First-principles data

Calculations on Mo (Im-3m) (at 7.5 GPa) with DFT (r2SCAN) yield a near-Fermi-level density of states (DOS, window half-width ≈ 0.2 eV) of 0.560 states/eV per atom, a mean Fermi velocity ⟨vF⟩ of 8.478 10⁵ m/s, a directionally averaged bare plasma frequency of 8.944 eV and a bulk resistivity × MFP, directional mean of 6.023 10⁻¹⁶ Ω m². In the lab, Mo (Im-3m) shows a product of resistivity and mean free path of 6.2 10⁻¹⁶ Ω m² (film, 295 K, by Fuchs' model, Fuchs-Sondheimer fit of resistivity against thickness). In the lab, Mo (Im-3m) at ambient pressure shows a plasma energy of 7.5 eV. Calculations on hexagonal WC (P-6m2) with DFT-PBE yield a near-Fermi-level density of states (DOS, window half-width ≈ 0.2 eV) of 0.144 states/eV per atom, a directionally averaged bare plasma frequency of 3.152 eV, a free-carrier plasma energy in the ab plane of 3.176 eV, a ħω_p,c of 3.105 eV, a bulk resistivity × MFP, directional mean of 26.50 10⁻¹⁶ Ω m² and an ab-plane ρ × λ of 25.17 10⁻¹⁶ Ω m².